{"formula": "Nb2Ni", "sg": "Fmmm, #69", "case": "Fmmm order", "xc": "r2SCAN+rVV10", "volume [Å³ per atom]": 15.3}
{"formula": "CaMnIrGe2", "sg": "I-4m2, #119", "xc": "LDA", "volume [Å³ per atom]": 16.7}
{"formula": "Rb2NbBr6", "sg": "Fm-3m", "xc": "r²SCAN", "volume [Å³ per atom]": 33.1}
{"formula": "VTe2", "sg": "P-6m2, #187", "case": "no spin", "xc": "r2SCAN+rVV10", "volume [Å³ per atom]": 26.2, "experiment": "VTe2 (C2/m): volume = 24.47 Å³/atom (diffraction)"}
{"formula": "Ga4SbAs3", "sg": "P63mc, #186", "xc": "PBEsol", "volume [Å³ per atom]": 24.1}
{"formula": "TiPt2Ni", "sg": "I4/mmm, #139", "xc": "r²SCAN", "volume [Å³ per atom]": 14.0}
{"formula": "CaCoZn3", "sg": "Pm-3m", "case": "at 15 GPa", "xc": "mBEEF", "volume [Å³ per atom]": 16.4}
{"formula": "Sr3In2O4Te2", "sg": "R-3m, #166", "case": "at 3 GPa", "xc": "r2SCAN+D3(BJ)", "remark": "doubtful: it relaxed to a cell whose proportions differ from the given one's by over 8%", "volume [Å³ per atom]": 19.3}
{"formula": "W3Mo3Pt2", "sg": "P-4m2", "case": "-2.4% biaxial strain in the (001) plane", "xc": "EAM (force field)", "volume [Å³ per atom]": 16.7}
{"formula": "FrKGaAgCl6", "sg": "F-43m", "xc": "HSE06", "volume [Å³ per atom]": 27.3}
{"formula": "δ-Ni2Al3", "sg": "P-3m1, #164", "xc": "HSE06", "volume [Å³ per atom]": 13.5}
{"formula": "Ta2CoB2", "sg": "Immm", "xc": "r²SCAN", "volume [Å³ per atom]": 10.9}
{"formula": "Hf6SnBi2", "sg": "P-62m", "case": "-3% uniaxial strain along [0001]", "xc": "PBEsol", "volume [Å³ per atom]": 22.1}
{"formula": "MgTi4N5", "sg": "Immm, #71", "xc": "HISS", "volume [Å³ per atom]": 9.3}
{"formula": "Cu3InSn3Bi", "sg": "Pmm2, #25", "xc": "PBEsol", "volume [Å³ per atom]": 22.0}
{"formula": "Nb4GaC3", "sg": "P63/mmc", "case": "-1.6% biaxial strain in the (0001) plane", "xc": "PBEsol", "volume [Å³ per atom]": 12.4}